Al2IrMg4Pt(11-20) slab (P-6m2), 4.3 Å slab | SG4 | near-Fermi-level density of states (DOS, window half-width ≈ 0.2 eV) 0.610 states/eV per atom
Ni4Si4Ti3 (C2/m), neutral antisite titanium on the nickel sublattice (Ti_Ni), 33 atoms per supercell, pure elements as reference | DFT-HSE06 (remark: doubtful: it includes the strain energy of another functional's geometry) | formation energy E_f 2.13 eV
C5Si2Sn (I-4) | DFT-PBEsol | ΔEf 0.49 eV per atom
AgCuSb (P4/nmm) | DFT-HSE06 | computed energy band gap 0.00 eV
Ca2GeS4 (Fddd) | DFT (LDA) | electron band mass 0.59 m_0
La2AlSi (Amm2) | PET-OMAD-S (machine-learned potential) (remark: without LO-TO splitting) | highest optical phonon frequency at Γ 326 cm⁻¹
CaP2Ru2 (I4/mmm), neutral calcium vacancy (V_Ca), 25 atoms/cell | SOGGA | near-Fermi-level density of states (DOS, window half-width ≈ 0.4 eV) 0.373 states/eV per atom
Rb2CoSe2 (Ibam), neutral Se vacancy, 30-atom cell | DFT-HSE06 (remark: not the ground state) | computed maximum gap around the Fermi energy 1.490 eV | computed gap between the highest occupied and lowest unoccupied levels 1.490 eV | net μ_spin per cell 16 Bohr magnetons | maximum local spin moment 2.586 Bohr magnetons
PdSe2 (Pa-3) | WC | computed energy band gap 0.00 eV; vs experiment: PdSe2 (Pbca): band gap = 0.4 eV (powder, resistivity)
AuPd3Sb8(0001) slab (R-3), 11.3 Å slab | mBEEF (remark: doubtful: it includes the strain energy of another functional's geometry) | surface energy per unit area 0.85 J/m²
Ti10CuSb5 (C2), Zr substituting for Ti (6-fold site), 1 in 20 | DFT-r2SCAN | near-Fermi-level density of states (DOS, window half-width ≈ 0.4 eV) 0.852 states/eV per atom
SSc2Si (Cmcm), arsenic substituting for silicon (As_Si), 1 out of 8 | DFT-r2SCAN | near-Fermi-level density of states (DOS, window half-width ≈ 0.4 eV) 0.473 states/eV per atom